Computed values

| compound | symmetry | case | functional | remark | result | expt. |
|---|---|---|---|---|---|---|
| SrNiSiGe2 | Fmm2 | - | HSE06 | - | volume 18.2 Å³ per atom | - |
| Hf3ZrC | Pm-3m | - | MACE-MPA-0 (machine-learned potential) | - | lowest optical-branch frequency at the BZ center (negative for an imaginary mode) 68.65 1/cm | - |
| D1a WNi4 | - | ε_[110] = +1.2%, uniaxial | r2SCAN+SOC | - | average DOS within approximately ±0.2 eV of the Fermi level 0.851 states/eV per atom | - |
| Cs2TaNbO6 | Imm2 | - | HISS | - | calculated electronic band gap 6.16 eV | - |
| WTi5C3N3 | P4mm | - | HSE06 | - | volume 9.7 Å³ per atom | - |
| YScAu2Ge2 | P3m1 | - | AM05 | - | ΔE_f -0.83 eV per atom | - |
| ZrTiV10 | C2/m | - | PET-OMat-S (machine-learned potential) | - | volume 14.5 Å³ per atom | - |
| BaHfBi2 | R-3m | -1% (0001) biaxial strain | HSE06 | - | volume 33.7 Å³ per atom | - |
| Pb6SSe5 | C2/m | -1% (100) biaxial strain | r2SCAN | - | volume 28.7 Å³ per atom | - |
| NiSnO3 | R-3 | -2.25% uniaxial strain along [11-20] | HSE06 | - | avg. transverse strain ε_T 0.767 % | - |
| Laves phase CsBi2 | Fd-3m | - | LDA | - | volume 36.7 Å³ per atom | - |
| YZnSn2 | P4/nmm | +1% (001) biaxial strain | PBEsol | - | volume 22.7 Å³ per atom | - |
| fcc Ir | Fm-3m | (111) biaxial strain, ε_∥ = +1.6%, ε_⊥ = 0 | r2SCAN+D3(BJ) | - | basal-plane resistivity scaling figure of merit (ρ_0λ) 3.748 10⁻¹⁶ Ω m²; product of resistivity and electron mean free path along the c direction 3.853 10⁻¹⁶ Ω m²; strain-induced change in total energy 20.31 meV per atom; average in-plane stress (tensile positive) 13.81 GPa | - |
| GeSi4C5 | I-4 | cell parameters taken from SnSi4C5 | HSE06 | - | calculated minimum vertical band gap 2.980 eV | - |
| CrZrAs2 | P-3m1 | - | HSE06 | - | magnetic moment 0.00 μ_B/atom | - |
| MgBi2Te4 | R-3m | - | SevenNet-l3i5+D3(BJ) (machine-learned potential) | without LO-TO splitting | ω_max(Γ) 185 1/cm | - |
| LuScSi2O7 | C2 | - | r2SCAN | - | average of the 6 shortest interatomic distances from the Sc site 2.122 Å | - |
| SrAl2S4 | I422 | +1.6% biaxial strain in the (110) plane, other dimensions held | r2SCAN | without LO-TO splitting | ω_max(Γ) 504 1/cm | - |
| Hf6Al3CN2 | C2/m | - | r2SCAN | - | ΔE_f -1.01 eV per atom | - |
| Zr2Zn | I4/mmm | - | mTASK | - | average DOS within approximately ±0.2 eV of the Fermi level 0.801 states/eV per atom; mean Fermi velocity ⟨v_F⟩ 3.816 10⁵ m/s | - |
| InAl3P4 | Pmm2 | - | HISS | - | lowest optical-branch frequency at the BZ center (negative for an imaginary mode) 91.34 1/cm | - |
| Ti3NbAl2Ru6 | C2/m | - | AM05 | doubtful: it includes the strain energy of another functional's geometry | enthalpy of mixing ΔH_mix from the P4/mmm end members TiNbRu2 and TiAlRu2 -64.16 meV per atom | - |
| CrMn2Ni | P4/mmm | ε_[100] = +0.75%, uniaxial | r2SCAN | doubtful | magnetic moment 1.35 μ_B/atom | - |
| MgZrAg | P4/nmm | - | r2SCAN | - | ΔE_f -0.14 eV per atom | - |
| Ge5Si | P3m1 | ε_[0001] = -0.8%, uniaxial | r2SCAN | - | avg. transverse strain ε_T 0.113 % | - |
| TaMoS3Se | P3m1 | - | HSE06+D3(BJ) | - | volume 18.0 Å³ per atom | - |
| Au3Ag2 | C2/m | +2.4% (001) biaxial strain | PBEsol | - | average DOS within approximately ±0.2 eV of the Fermi level 0.261 states/eV per atom; average in-plane stress (tensile positive) 2.546 GPa | - |
| ZrGeO4 | Cmmm | -3% (001) biaxial strain | r2SCAN | - | volume 10.7 Å³ per atom | unstrained ZrGeO4 (I41/a): volume = 10.41 Å³/atom (diffraction) |
| F | R-3m | at 4.5 GPa | rVV10 | without LO-TO splitting | ω_max(Γ) 891 1/cm | - |
| Y4Ga2Al | R-3m | - | r2SCAN | doubtful | ab-plane electron-phonon resistivity at 300 K 226.6 μΩ·cm; phonon contribution to the c-axis resistivity at 300 K 203.3 μΩ·cm; electron-phonon coupling constant λ 1.177; 300 K electron mean free path 1.418 nm | - |
| TiRh5 | Cmmm | at 15 GPa | r2SCAN | without LO-TO splitting | ω_max(Γ) 287 1/cm | - |
| Na2Zn2PAs | P-6m2 | - | WC | - | calculated minimum vertical band gap 0.643 eV | - |